Compound & Symmetry & System & experimental value & Functional & Remark & Result \\
\hline
SrSnHf2O6 & P4/mmm & - & - & HSE06@PBE & - & theoretical smallest direct gap 4.245 eV \\
Ga2 N1 P1 & P$\bar{3}$m1 & - & - & DFT (LDA) & - & density of states within about 0.2 eV of the Fermi level 0.194 states/eV per atom \\
O2 Si1 & Cmcm & (100) biaxial strain, ε = +0.5% & unstrained O2 Si1 (P3221): volume 12.58 Å³/atom (298 K, diffraction) & Tersoff (force field) & - & volume 19.7 Å³/atom \\
Bi2Se2Te & - & sheet, +0.8% biaxial strain in its plane & - & HSE06@PBE & - & theoretical smallest direct gap 1.951 eV \\
Y3Sc4InN8 & Pmmm & - & - & DFT-PBEsol & - & lattice constant a 3.299 Å; lattice constant b 6.557 Å; lattice constant c 9.316 Å; density 5.548 g/cm³; mean distance to the nearest neighbour 2.314 Å \\
Ge2 Mg1 O5 Pb1 & P3m1 & pressure: 2 GPa & - & rVV10 & doubtful: the gap is so narrow that the bands may be crossed or inverted & theoretical smallest direct gap 0.114 eV \\
Sb2 Se3 & Pnma & (100) biaxial strain, ε = +1.5% & - & PBE+D3(BJ) & - & longest distance from Se to its first shell of neighbours 2.809 Å; strain normal to the (100) plane -1.281 % \\
BaSrZrTiO6 & P42/m & - & - & DFT-PBE & doubtful: it includes the strain energy of another functional's geometry & energy relative to the I-4 order -1.898 meV/atom \\
Mg3Sb2P4 & P-43m & - & - & DFT-r2SCAN & without LO-TO splitting & highest zone-center phonon 311 cm-1 \\
SbNbS4 & P-6m2 & - & - & PBE+D3(BJ) & - & volume 20.2 Å³/atom \\
orthorhombic SrZrO$_3$ & Pnma & -1.5% uniaxial strain parallel to [010] & - & rev-vdW-DF2 & - & electron effective mass 0.66 m_e \\
Ge1 Pd6 Si2 & P$\bar{6}$2m & - & - & DFT-PBEsol & - & density 9.967 g/cm³; mean distance to the nearest neighbour 2.466 Å \\
Ir3 Pt1 & Pm$\bar{3}$m & - & - & MACE-MPA-0 (machine-learned potential) & - & bulk modulus 376 GPa \\
VMoSe2Te2 & P-6m2 & - & - & rev-vdW-DF2 & - & magnetic moment 0.16 μB/atom \\
ScV4Cu3O12 & C2/m & - & - & PBE+U & - & lattice constant a 10.40 Å; lattice constant b 7.388 Å; lattice constant c 7.355 Å; β of the conventional cell 134.5 ° \\
Ba1 Nb2 O6 Sr1 & P4/mmm & - & - & MACE-MPA-0 (machine-learned potential) & - & formation energy -2.91 eV/atom \\
F2 Hg1 & Fm$\bar{3}$m & pressure: 10 GPa & - & PBE0@PBE & - & theoretical band gap 3.74 eV \\
Se2 Zr1 & - & free-standing 2D crystal, ε = +2.4% along the shortest lattice translation, zero transverse strain & - & DFT-PBEsol & without LO-TO splitting & highest zone-center phonon 250 cm-1 \\
InGa4YN6 & P3m1 & -1% biaxial strain in the (0001) plane & - & DFT-PBEsol & - & hole mass (harmonic mean over directions) 0.600 m_e; energy relative to the unstrained cell 2.518 meV/atom; mean in-plane stress, positive in tension -3.091 GPa \\
O6 Sc2 Sr1 Ti1 & P4/mmm & - & - & DFT-r2SCAN & - & volume 12.5 Å³/atom \\
SrPbTi2O6 & I4mm & - & - & MACE-MPA-0 (machine-learned potential) & - & elastic constant C11 279.9 GPa; elastic constant C12 75.43 GPa; elastic constant C13 71.92 GPa; elastic constant C33 79.41 GPa; elastic constant C44 -2.84 GPa \\
Mo1 S4 Ti1 & P$\bar{6}$m2 & - & - & PBE+D3(BJ) & - & density 4.246 g/cm³; mean distance to the nearest neighbour 2.410 Å; lattice constant a 3.219 Å; lattice constant c 11.86 Å; mean distance from the Ti site to its 6 nearest neighbours 2.406 Å \\
O4 S1 Zn1 & F$\bar{4}$3m & pressure: 1.5 GPa & - & PET-OMat-S (machine-learned potential) & - & lowest optical phonon at the zone centre (negative if imaginary) -139.8 cm⁻¹ \\
spinel MgIn$_2$O$_4$ & - & pressure: 1.5 GPa & MgIn2O4 (spinel, Fd-3m) at ambient pressure: a = 8.81 Å & DFT-PBEsol & - & lattice constant a 8.923 Å; density 5.946 g/cm³; mean distance to the nearest neighbour 2.066 Å; mean distance from the In site to its 6 nearest neighbours 2.181 Å \\
As1 Nb1 O8 Sr4 & C2/m & - & - & SevenNet-l3i5 (machine-learned potential) & - & bulk modulus 94 GPa \\
HfZrSi2O8 & Cm & - & - & DFT-PBEsol & - & static dielectric constant 14.7 \\
Al2 As5 In3 & Cm & - & - & DFT-r2SCAN & - & volume 26.0 Å³/atom \\
Al1 Au2 Ga1 S1 Se3 & P3m1 & - & - & PBE+D3(BJ) & - & volume 22.8 Å³/atom \\
Pb8 S3 Se5 & Pm & (001) biaxial strain, ε = -1.6% & - & DFT-HSE06 & - & theoretical band gap 0.70 eV \\
As1 Sb1 Sn1 Zn1 & R3m & -1% uniaxial strain parallel to [1$\bar{1}$00] & - & DFT-PBEsol & - & lattice constant a 4.230 Å; lattice constant c 21.22 Å; density 5.729 g/cm³; mean distance to the nearest neighbour 2.576 Å; shortest distance from As to its first shell of neighbours 2.470 Å; longest distance from As to its first shell of neighbours 2.593 Å \\
Mn1 O6 Ti1 Zn2 & P4/mmm & - & - & DFT (LDA) & not the ground state & largest spin moment on one atom 2.371 μB \\
Nb3 S8 Ta1 & P$\bar{6}$m2 & - & - & optB88-vdW & - & formation energy -1.27 eV/atom \\